1. Zn5Sb (R32): PET-OMAD-S (machine-learned potential) atomic volume 18.4 Å³ per atom
2. Sn2SSe2Te (P3m1): LDA (remark: doubtful: it includes the strain energy of another functional's geometry) formation energy per atom -0.28 eV/atom
3. face-centered cubic Co: LDA K0 263 GPa; vs observed: bulk modulus = 182 GPa (300 K)
4. Cu3Ag3Sn2 (Pmm2), -1% (001) biaxial strain: PBEsol longest Ag bond length in the first coordination shell 3.054 angstrom, εzz (z normal to the (001) plane) 1.402 %
5. CdSnO2 (P4mm): PBE+D3(BJ) theoretical band gap Eg 0.52 eV
6. rhodochrosite (MnCO3): r2SCAN theoretical band gap Eg 3.40 eV
7. SrCr2As2 (I4/mmm): PBEsol DOS within ~0.2 eV of EF 0.694 states/eV per atom, max. atomic spin moment ms 2.276 μB; vs observed: ordered moment = 1.9 μB (polycrystal, for Cr, 12 K, neutron powder diffraction)
8. ScInAl2O6 (P-3m1): GW (G₀W₀@PBE) theoretical band gap Eg 4.74 eV
9. In2AlSb2As (P3m1), +1.2% (0001) biaxial strain: PET-MAD-S 1.6 (machine-learned potential) atomic volume 31.3 Å³ per atom
10. In2GaP3 (I-4m2): HSE06@PBE theoretical band gap Eg 1.61 eV
11. TiSiC2 (P3m1), -1% (0001) biaxial strain: PBE0 theoretical lowest direct bandgap 2.327 eV
12. GaIn3Sb4 (Amm2): PBEsol formation energy per atom -0.07 eV/atom
13. Cd4SnS3Te2 (I4mm), using the Pb4SnS3Te2 cell parameters: r2SCAN average nearest-neighbour interatomic distance 2.598 angstrom, average distance from the Cd site to its 6 nearest neighbors 2.999 angstrom
14. Ta2Nb2ZrMoN6 (P-6): SevenNet-0 (machine-learned potential) formation energy per atom -0.86 eV/atom
15. Li (Im-3m), I-43d starting geometry: PBEsol theoretical band gap Eg 0.00 eV; vs observed: band gap = 0 eV (bcc, a metal, no gap)
16. InGaS3 (R3c): HSE06@PBE (remark: doubtful: the step to a band edge, which was taken from another method's bands, may not hold here) theoretical band gap Eg 0.94 eV; vs observed: InGaS3 (P61): band gap = 2.73 eV (imaging spectroscopic ellipsometry)